First-principles data

delafossite CuGaO2 (R-3m) | r²SCAN+D3(BJ) | theoretical band gap 1.2 eV; vs experiment: band gap = 2.55 eV (powder, optical absorption)
CdGeCl6, two-dimensional crystal | DFT (PBEsol) | a 6.346 Å | mean nearest-neighbour (NN) spacing 2.350 Å | distance between the outermost atomic planes 2.728 Å
PtCoSi4 (R-3m) | SevenNet-l3i5 (machine-learned potential) | average volume per atom 14 Å^3/atom
wurtzite GaP (#186), +1% [1-100] uniaxial strain | WC | average electron effective mass 0.17 m_0; vs experiment: GaP (F-43m): electron mass = 0.25 m_e (n-type, cyclotron mass, B along [100], pulsed-field cyclotron resonance)